half-Heusler LiInSn: theory against experiment

Volume: calculated: optB88-vdW 26.88 Å³/atom; PET-OMAD-S (machine-learned potential) 24.83 Å³/atom; PBE+D3(BJ) 24.98 Å³/atom; PET-MAD-S 1.6 (machine-learned potential) 24.95 Å³/atom; PBE 26.07 Å³/atom; SCAN 24.88 Å³/atom; r2SCAN+rVV10 24.94 Å³/atom; MACE-MPA-0 (machine-learned potential) 25.85 Å³/atom; r2SCAN 25.27 Å³/atom; LDA 23.9 Å³/atom; PBEsol 24.85 Å³/atom | measured: 24.80 Å³/atom (diffraction)
Lattice constant a: calculated: PBE 6.778 Å; PBEsol 6.681 Å | measured: 6.676 Å (MgAgAs type)